Simulation summary

compound; symmetry; system; expt.; theory; remark; result
BN; P6̄m2, #187; -; BN (hexagonal, AA' stacking, P63/mmc): highest zone-centre phonon 1367 cm⁻¹ (infrared spectroscopy); r²SCAN+rVV10; without LO-TO splitting; highest-frequency Γ mode without LO–TO splitting 1367 cm⁻¹
Ti₅CN₄; Immm, #71; under uniaxial strain of -2.4% in the [001] direction; -; DFT-PBE; -; average volume per atom 10 Å³ per atom
Al₆N₅P; Cm, #8; biaxial ε∥ = -3%, (001) plane; -; DFT-PBE; -; "a-axis lattice constant 11.62 Å; lattice constant b 3.143 Å; lattice constant c 7.836 Å; ρ 3.144 g/cc; avg. NN distance rNN 1.923 Å; shortest P–neighbor distance in the first coordination shell 2.172 Å"
RuCuGa₆ intermetallic; P6̄m2, #187; -; -; PET-OMat-S (machine-learned potential); -; formation energy per atom -0.1 eV/atom
Ru4Sn3Si; R3; on the lattice of Ru4Ge3Si; -; DFT-PBE; -; "avg. NN distance rNN 2.477 Å; average Sn-site bond length (13 nearest neighbors) 2.796 Å"
Nb6C5; C2/m; on the lattice of Mo6C5; -; WC; -; near-Fermi-level density of states (DOS, window half-width ≈ 0.4 eV) 0.323 states/eV per atom
FeCoCu intermetallic; P3m1, #156; -; -; DFT-PBE; -; magnetization M 1.2 μB/atom
ordered Ta₀.₇₅Nb₀.₂₅Ni₂; P3m1, #156; -; -; DFT-PBEsol; -; average volume per atom 12 Å³ per atom
ordered W₀.₅Mo₀.₅Te₂; -; atomically thin sheet, isotropic in-plane strain of +1.6%; -; DFT-r2SCAN; -; "strain energy per atom 6.260 meV atom⁻¹; average in-plane stress σ2D (+ tensile, − compressive) 1.661 N/m"
KLaFeBiO₆; F4̄3m, #216; -; -; DFT-PBEsol; doubtful; "near-Fermi-level density of states (DOS, window half-width ≈ 0.2 eV) 0.286 states/eV per atom; spin polarization P close to the Fermi level -82.49 %"
In₂AlN₂As; Pm, #6; biaxial ε∥ = -1.6%, (010) plane; -; MACE-MPA-0 (machine-learned potential); -; "strain energy per atom 4.481 meV atom⁻¹; half-trace of the in-plane stress tensor (compression negative) -2.615 GPa"
ordered Ge₀.₇₅Si₀.₂₅; P3m1, #156; -; -; DFT (LDA); -; average volume per atom 21 Å³ per atom